Ag2CdGeS4 (I-42m, no. 121) | HSE | computed energy gap 1.7 eV [measured: Ag2CdGeS4 (orthorhombic, Pna2_1, Pna21): band gap 2.32 eV]
Ca3As2 (P-3m1, no. 164) | optB86b-vdW | computed energy gap 0.8 eV
BaSr2S3 (P-3m1, no. 164) | HSE | computed energy gap 3.3 eV
Pb3SnSe4 (Cmmm, no. 65) | optB88-vdW | computed energy gap 0.2 eV
B1 SrSe | HSE | computed energy gap 3.1 eV [measured: band gap 3.81 eV (NaCl type, single crystal, 2 K, indirect, X conduction band to Γ valence band)]
ZnBiI (Cmcm, no. 63) | HSE06+D3(BJ) | computed energy gap 0.5 eV
Na2YBiTe4 (P2/m, no. 10), (100) biaxial strain, ε = -1% | DSH | computed energy gap 2.1 eV
In6P4SbAs (Cm, no. 8) | r2SCAN0 | computed energy gap 1.3 eV
Zn5Cu4 (I4/mmm, no. 139), in the Au5Cu4 lattice | r2SCAN+rVV10+SOC | computed energy gap 0.0 eV
MgHg4STe4 (I-4m2, no. 119), (001) biaxial strain, ε = +1.5% | B3PW91 | computed energy gap 0.6 eV
Cs2K2OAt2 (I4/mmm, no. 139), in the Cs2Rb2OAt2 lattice | SG4 | computed energy gap 1.1 eV
Ba3Sc2Cu2O5Se2 (I4/mmm) | WC | computed energy gap 1.9 eV [measured: band gap 3.09 eV (powder, diffuse reflectance)]
Zn2AsN3 (Cmc21, no. 36) | HSE | computed energy gap 3.0 eV
MgZn5S4Se2 (P3m1), +1% biaxial strain in the (0001) plane | r²SCAN | computed energy gap 2.2 eV
Ag5Al (P4/mmm), -0.75% uniaxial strain along [100] | r2SCAN+rVV10 | computed energy gap 0.0 eV
Mg2La3Ga (Cmmm, no. 65) | LDA | computed energy gap 0.0 eV
KRhSe2 (R-3m) | LDA | computed energy gap 0.7 eV
LaYMo2N6 (Pm, no. 6), -1.2% strain applied along the [001] axis | M06-HF | computed energy gap 7.9 eV
CaGeS2 (Pm, no. 6), in the CaGeSe2 lattice | GW (G₀W₀@HSE06) | computed energy gap 1.5 eV
KNa2BiBr6 (R3, no. 146) | HSE | computed energy gap 4.5 eV
ordered CdS0.4Se0.6 (R3m, no. 160), (0001) biaxial strain, ε∥ = +1%, ε⊥ = 0 | r2SCAN+D4+SOC | computed energy gap 0.9 eV
double perovskite Sr2AlNbO6 | Hartree-Fock | computed energy gap 13.1 eV
3R-MoS2 (R3m, no. 160) | PBEsol+DMFT | computed energy gap 0.9 eV
CuAlSe2 (Pm, no. 6), pressurized to 0.5 GPa | HSE06+D3(BJ) | computed energy gap 2.0 eV [measured: CuAlSe2 (chalcopyrite, I-42d) at ambient pressure: band gap 2.67 eV]
TaRhNi4 (F-43m, no. 216), (001) biaxial strain, ε∥ = +1.5%, ε⊥ = 0 | r²SCAN | computed energy gap 0.0 eV
CuBS2 (I-42d), +4.5% uniaxial strain along [001], other dimensions held | DD-RSH-CAM | computed energy gap 3.4 eV [measured: CuBS2 (I-42d): optical gap 3.61 eV (at an unstated temperature, by diffuse reflectance, on a powder)]
Cu2InGaTe4 (I-4) | HSE | computed energy gap 1.2 eV [measured: Cu2InGaTe4 (alloy, I-42d): band gap 1.27 eV (film, optical absorption)]
Sr2BiSbO6 (R-3, no. 148), pressurized to 2 GPa | evGW0@r2SCAN | computed energy gap 3.8 eV
Sc2MnAuC (P4/mmm, no. 123), pressurized to 2 GPa | HSE (remark: not the ground state) | computed energy gap 0.0 eV
BaPt4Cd (F-43m) | r²SCAN | computed energy gap 0.0 eV
Zr2MoAu (P4/mmm) | HISS | computed energy gap 0.0 eV
ordered SnS1.75Te0.25 (R3m, no. 160) | HISS | computed energy gap 1.4 eV